{"formula": "MgSn3O4", "case": "freestanding sheet", "xc": "LAK", "mh* (harmonic average over directions) [mₑ]": 7.584}
{"formula": "hcp Tc", "xc": "WC", "V/N [A^3/atom]": 14.1, "experiment": "volume 14.30 Å³/atom (diffraction)"}
{"formula": "TaZrC", "sg": "P3m1", "xc": "optB88-vdW", "mean density of states in a window of roughly ±0.2 eV centred on EF [states/eV per atom]": 0.984, "avg. Fermi velocity vF [10⁵ m/s]": 2.846}
{"formula": "TaSiGe2", "sg": "P3m1", "xc": "DFT (PBE)", "E_form [eV per atom]": 0.61}
{"formula": "cubic perovskite CsPbBr3", "case": "+1.5% shear deformation between [110] and [001]", "xc": "HSE06@PBE", "calculated band gap Eg [eV]": 1.96}
{"formula": "gamma-CuI", "sg": "F-43m", "xc": "PET-OMat-S (machine-learned potential)", "bulk elastic modulus [GPa]": 41, "experiment": "bulk modulus 36.6 GPa (powder, high-pressure neutron diffraction)"}
{"formula": "Be3CdS3Se", "sg": "R3m", "xc": "r2SCANh", "calculated band gap Eg [eV]": 1.76}
{"formula": "CaRh2O4", "sg": "Fd-3m", "case": "+4.5% uniaxial strain along [111]", "xc": "HSE06@PBE", "calculated band gap Eg [eV]": 2.77}
{"formula": "KLaTi2O6", "sg": "P4/mmm", "case": "+2.4% shear strain between [100] and [001]", "xc": "DFT (PBEsol)", "softest optical mode frequency at q = 0 (negative if unstable) [cm-1]": 35.92, "⟨ε∞⟩": 6.455, "long-wavelength refractive index n∞ averaged over polarisation directions": 2.541}
{"formula": "GeBi3SbTe7", "sg": "P3m1", "xc": "optB88-vdW", "electron effective mass m* [mₑ]": 0.13}
{"formula": "InGaAsBi", "sg": "Pmm2", "xc": "PET-MAD-S 1.6 (machine-learned potential)", "V/N [A^3/atom]": 30.1}
{"formula": "SbB3N4", "sg": "Pmm2", "xc": "DFT-LDA", "E_form [eV per atom]": -0.18}
{"formula": "Rb6AuCuO2", "sg": "P-6m2", "case": "biaxial ε∥ = +2.4%, (0001) plane", "xc": "PET-MAD-S 1.6 (machine-learned potential)", "V/N [A^3/atom]": 36.0}
{"formula": "spinel MgCr2O4", "xc": "DFT-LDA", "remark": "not the ground state", "largest local magnetic moment (spin contribution) [Bohr magnetons]": 3.058, "experiment": "ordered moment 2.2 μB (spinel, for Cr)"}
{"formula": "ZnGePAs", "sg": "P3m1", "xc": "rSCAN", "mean density of states in a window of roughly ±0.2 eV centred on EF [states/eV per atom]": 0.061}
{"formula": "B2 ScAl", "sg": "Pm-3m", "case": "+2.4% biaxial strain parallel to (001), zero out-of-plane strain", "xc": "revPBE", "mean density of states in a window of roughly ±0.2 eV centred on EF [states/eV per atom]": 0.434, "avg. Fermi velocity vF [10⁵ m/s]": 4.543}
{"formula": "NiAg2Al5", "sg": "Pmm2", "case": "biaxial ε∥ = -2.4%, (001) plane", "xc": "MACE-MPA-0 (machine-learned potential)", "V/N [A^3/atom]": 15.4}
{"formula": "Re2MoO9", "sg": "P4/mmm", "xc": "DFT (PBE)", "V/N [A^3/atom]": 13.7}
{"formula": "Bi2Te3", "sg": "R-3m", "xc": "PBE+D3", "calculated minimum direct band gap [eV]": 0.241, "experiment": "smallest direct gap 0.18 eV"}
{"formula": "ZrPtSi", "sg": "Pnma", "case": "biaxial ε∥ = -1.5%, (001) plane", "xc": "MACE-MPA-0 (machine-learned potential)", "strain energy [meV per atom]": 8.082, "average in-plane stress (σxx + σyy)/2 (tensile > 0) [GPa]": -5.344}
{"formula": "Cd2ZnCl6", "sg": "C2/m", "xc": "PBE+D3(BJ)", "electron effective mass m* [mₑ]": 0.38}
{"formula": "rock-salt MgSe", "sg": "Fm-3m", "case": "-0.75% uniaxial strain along [110]", "xc": "DFT (PBE)", "density [g cm⁻³]": 4.122, "mean nearest-neighbor separation [Å]": 2.746, "shortest center-to-vertex distance in the Se coordination polyhedron [Å]": 2.746, "distance from Se to its farthest first-shell neighbor [Å]": 2.759, "average strain perpendicular to the loading direction [%]": 0.166, "experiment": "unstrained MgSe (rock salt, Fm-3m): density 4.21 g/cm³"}
{"formula": "TiSn2S6", "case": "freestanding sheet, under an in-plane biaxial strain of -1.5%", "xc": "DFT (PBEsol)", "mean nearest-neighbor separation [Å]": 2.479, "out-of-plane distance between the outermost atoms [Å]": 2.994, "shortest center-to-vertex distance in the Ti coordination polyhedron [Å]": 2.431, "distance from Ti to its farthest first-shell neighbor [Å]": 2.456}
{"formula": "Sn2ZnO3", "sg": "P4/nmm", "case": "at 0.5 GPa", "xc": "DFT-LDA", "V/N [A^3/atom]": 16.3}
{"formula": "GaAl3O6", "sg": "R3", "case": "+1.5% biaxial strain parallel to (0001), zero out-of-plane strain", "xc": "MACE-MPA-0 (machine-learned potential)", "remark": "without LO-TO splitting", "ω_max(Γ) [cm-1]": 677}
{"formula": "Al2WMo", "sg": "C2/m", "case": "+2% biaxial strain parallel to (001), zero out-of-plane strain", "xc": "DFT (PBE)", "calculated band gap Eg [eV]": 0.00}
{"formula": "KPb2PCl2", "sg": "P-6m2", "case": "at 6 GPa", "xc": "PET-MAD-S 1.6 (machine-learned potential)", "remark": "without LO-TO splitting", "ω_max(Γ) [cm-1]": 269}
{"formula": "Zr2CH", "sg": "R-3m", "xc": "PET-OMat-S (machine-learned potential)", "V/N [A^3/atom]": 12.9}
{"formula": "PtNiGeSi", "sg": "Pm", "xc": "DFT (PBEsol)", "mean density of states in a window of roughly ±0.2 eV centred on EF [states/eV per atom]": 0.364}
{"formula": "FeNiO2", "sg": "P4/mmm", "xc": "DFT (PBEsol)", "E_form [eV per atom]": -0.73}
{"formula": "ZnGa2S4", "sg": "I-42m", "xc": "MACE-MPA-0+D3(BJ) (machine-learned potential)", "ΔE relative to I-4 [meV per atom]": 11.62}
{"formula": "defect chalcopyrite ZnGa2Te4", "sg": "I-4", "xc": "DFT (PBE)", "V/N [A^3/atom]": 31.6}